Computed values

DFT-PBEsol predicts that monoclinic Cs2ThPbS4 (P2/m) has an atomic volume of 31 Å³ per atom.
PET-MAD-S 1.6 (machine-learned potential) predicts that orthorhombic V6MoRh (Cmmm) has an atomic volume of 14 Å³ per atom.
DFT-r2SCAN predicts that HfSi3C4 (P-4m2) has an atomic volume of 12 Å³ per atom.
DFT-r2SCAN gives tetragonal BaAg2Sn2 (I4/mmm) an atomic volume of 27 Å³ per atom. Measurements on BaAg2Sn2 (I4/mmm) find a volume of 26.26 Å³/atom (diffraction).
DFT-r2SCAN predicts that trigonal InGa5Sb6 (P3m1) ((10-10)-plane biaxial strain: -1%) has an atomic volume of 29 Å³ per atom.
DFT-r2SCAN gives trigonal LiInRuH6 (P312) an atomic volume of 10 Å³ per atom.
Buckingham (force field) predicts that anatase titanium(IV) oxide (I41/amd) has an atomic volume of 11 Å³ per atom. Measurements on it find a volume of 11.36 Å³/atom (diffraction).
DFT-PBEsol predicts that rhombohedral ordered MgS0.2Se0.8 (R3m) has an atomic volume of 25 Å³ per atom.
DFT-PBEsol predicts that tetragonal Ga2AlN3 (I-4m2) (P = 2.5 GPa) has an atomic volume of 11 Å³ per atom.
MACE-MPA-0 (machine-learned potential) gives tetragonal lithium metagallate (I-42d) an atomic volume of 11 Å³ per atom. In the lab, LiGaO2 (Pna21) shows a volume of 10.75 Å³/atom (diffraction).
DFT-PBEsol gives La4PdAg3 (P4/mmm) an atomic volume of 26 Å³ per atom.
PET-OMat-S (machine-learned potential) predicts that Nb3Au2 (I4/mmm) (+1.5% uniaxial strain along [100]) has an atomic volume of 18 Å³ per atom. Experiment gives unstrained Nb3Au2 (I4/mmm) a volume of 17.34 Å³/atom (diffraction).